Q: What does Stillinger-Weber (force field) give for wurtzite ZnSe [P63mc]?
A: The average volume per atom is 23 Å^3/atom.
Measurements on it find a volume of 22.39 Å³/atom (diffraction).

Q: What does DFT (PBEsol) give for PtCuAl3 [P3m1] (with the lattice vectors of CoCuAl3)?
A: The phonon-induced electrical resistivity parallel to the basal plane at room temperature is 6.190 uOhm cm, the phonon contribution to the c-axis resistivity at room temperature is 8.149 uOhm cm, the λ is 0.187 and the electronic mean free path ℓ at room temperature is 23.37 nm.

Q: What does AM05 give for YGaN2 [P-4m2] (at 5 GPa)?
A: The average volume per atom is 14 Å^3/atom.

Task: estimate the DFT (PBEsol) result for RbYS2 [R-3m] (biaxial ε∥ = -1%, (0001) plane).
Answer: average volume per atom 26 Å^3/atom
As measured, unstrained RbYS2 (R-3m) has a volume of 26.95 Å³/atom (302 K, diffraction).

Task: estimate the revPBE result for Cr3Si-type Nb3Sb (remark: doubtful).
Answer: density of states within about 0.2 eV of the Fermi energy 0.473 states/eV per atom

Q: What does PBE+SOC give for rock-salt BaSe (biaxial ε∥ = +1%, (001) plane)?
A: The calculated electronic band gap is 1.7 eV.
Experimentally, unstrained BaSe (Fm-3m) has a band gap of 3.58 eV.

Q: What does DFT (PBEsol) give for BeZnSe2 [R3m] (+1% biaxial strain in the (0001) plane)?
A: The a is 3.848 Å, the length of lattice vector c is 18.65 Å, the density is 4.840 g/cm³, the average nearest-neighbor distance ⟨dNN⟩ is 2.286 Å, the minimum first-shell distance around Zn is 2.403 Å and the largest Zn–ligand distance in the first coordination shell is 2.430 Å.

Q: What does r2SCAN meta-GGA give for C15 ZrMo2 [Fd-3m]?
A: The λ is 0.293 and the electronic mean free path ℓ at room temperature is 9.818 nm.

Task: estimate the DFT-LDA result for WNb2 [P-3m1] (with the lattice vectors of WMo2).
Answer: density of states within about 0.2 eV of the Fermi energy 0.703 states/eV per atom and mean Fermi speed 6.222 10⁵ m/s

Task: estimate the r2SCAN meta-GGA result for NiRu [P4/mmm] (remark: without LO-TO splitting).
Answer: maximum zone-center phonon frequency (no LO-TO splitting) 236 1/cm

Task: estimate the GLLB-SC result for Al2PAs [P3m1] (+3.6% biaxial strain in the (0001) plane).
Answer: calculated lowest direct bandgap 2.551 eV

Q: What does DFT (PBEsol) give for cubic BAs [F-43m]?
A: The average volume per atom is 14 Å^3/atom.
Measurements on BAs (F-43m) find a volume of 13.63 Å³/atom (diffraction).